Calculated properties

At the PBEsol+D3 level, AlGa2P3 (Cm, no. 8) (at p = 1 GPa) shows a directionally averaged hole effective mass (harmonic mean) of 0.309 m0.

According to DFT (LDA), SeZn (R3m, no. 160) has a directionally averaged hole effective mass (harmonic mean) of 0.252 m0. Experiment gives SeZn (zincblende, F-43m) a hole mass of 0.6 m_e.

According to r2SCAN+D3(BJ), kesterite Cu2S4SiZn (cell parameters taken from Cu2ZnGeS4) has a directionally averaged hole effective mass (harmonic mean) of 1.112 m0.

According to DFT-PBEsol, BaSF6 (C2) has a directionally averaged hole effective mass (harmonic mean) of 4.168 m0 and a median energy of optical excitations of 10.41 eV.

According to AK13, AlGa4NP4 (P1, no. 1) has a directionally averaged hole effective mass (harmonic mean) of 0.408 m0.

At the DFT-PBEsol level, CdMgSe3Zn (P63mc, no. 186) shows a directionally averaged hole effective mass (harmonic mean) of 0.314 m0, an arithmetic mean of the Voigt and Reuss shear moduli of 17.45 GPa, a Young's modulus (Voigt–Reuss–Hill average) of 47.25 GPa, an elastic constant C11 of 77.57 GPa and an elastic constant C12 of 43.68 GPa.

At the DFT-r2SCAN level, Ca2SSb2Sr2 (I4/mmm, no. 139) shows a directionally averaged hole effective mass (harmonic mean) of 0.405 m0.

According to SCAN, H6NaPbRh (F-43m, no. 216) has a directionally averaged hole effective mass (harmonic mean) of 1.006 m0.

According to DFT-HSE06, Mg2S3TeZn2 (Cm, no. 8) (remark: doubtful) has a directionally averaged hole effective mass (harmonic mean) of 0.447 m0.

According to DFT-PBEsol, La2O3 (Pnma, no. 62) (biaxial ε_∥ = +0.5%, (100) plane) has a directionally averaged hole effective mass (harmonic mean) of 2.468 m0, an E(ε) − E(0) of 0.342 meV/atom and a half-trace of the in-plane stress tensor (compression negative) of 0.887 GPa.

According to DFT-r2SCAN, rhombohedral S (R-3) (at 1 GPa) has a directionally averaged hole effective mass (harmonic mean) of 2.476 m0.

At the DFT-HSE06 level, 2H-AlCuO2 (P63/mmc, no. 194) (biaxially strained by +1.5% in the (10-10) plane, cell otherwise fixed) (remark: doubtful) shows a directionally averaged hole effective mass (harmonic mean) of 3.345 m0. When unstrained AlCuO2 (delafossite 3R, R-3m) is measured, the hole mass is 0.6 m_e (single crystal, in the basal plane, 300 K, ARPES).

At the GFN1-xTB (tight binding) level, wurtzite BP (P63mc) (+6.75% shear strain between [1-100] and [11-20]) shows a directionally averaged hole effective mass (harmonic mean) of 0.304 m0, an E(ε) − E(0) of 24.20 meV/atom and a τ_shear of 9.580 GPa.

At the rev-vdW-DF2 level, alpha-N (Pa-3) (-3.6% uniaxial strain along [110]) (remark: doubtful) shows a directionally averaged hole effective mass (harmonic mean) of 6.594 m0.

According to WC, AsB2Sb (Cm, no. 8) (uniaxially strained by +3% along [100]) has a directionally averaged hole effective mass (harmonic mean) of 0.274 m0, an E(ε) − E(0) of 10.13 meV/atom and a uniaxial tensile stress (negative in compression) of 6.650 GPa.

According to DFT-PBEsol, NaBaHgBi (F-43m) (remark: doubtful) has a directionally averaged hole effective mass (harmonic mean) of 0.180 m0.